Simulation summary

In experiments on AgCl (Fm-3m), the bulk modulus is 44 GPa. According to DFT (r2SCAN), rock-salt silver monochloride [Fm-3m] has a bulk modulus of 51 GPa.

According to hybrid DFT (HSE06), AuZrPO5 [C2/c] has a calculated smallest direct gap of 4.092 eV.